orthorhombic MgP₂ in Pna2₁, orthorhombic by DFT-r2SCAN -> volume 23.0 Å³/atom
rhombohedral NiCa₂Si in R3m, rhombohedral by DFT-r2SCAN -> volume 26.4 Å³/atom
CaBe2Ge2-type Ni₂PrAs₂ by DFT-r2SCAN -> volume 16.7 Å³/atom
CaAu2In in P63/mmc by DFT-r2SCAN -> volume 22.2 Å³/atom
ν-DyBO₃ by DFT-r2SCAN -> volume 11.0 Å³/atom
coesite (SiO2) in C2/c by r²SCAN+rVV10 -> volume 11.3 Å³/atom [observed: volume = 11.38 Å³/atom (diffraction)]
beta-Zn2P2O7 in C2/m by DFT-HSE06 -> volume 10.9 Å³/atom [observed: Zn2P2O7 (C2/c): volume = 10.96 Å³/atom (diffraction)]
rhombohedral Pb₄GeTeS₄ in R3m, rhombohedral by r²SCAN+rVV10 -> volume 26.4 Å³/atom
Ho2Pt2Cd3 in Cmmm by DFT-r2SCAN -> volume 22.1 Å³/atom
rhombohedral Ga₄CdAs₄S in R3m, rhombohedral by HSE06+D3 -> volume 22.5 Å³/atom
hexagonal AlZnNi₃Y in P-62m, hexagonal by DFT-r2SCAN -> volume 14.6 Å³/atom
RbNaCd3O4 in Cm by DFT-r2SCAN -> volume 17.0 Å³/atom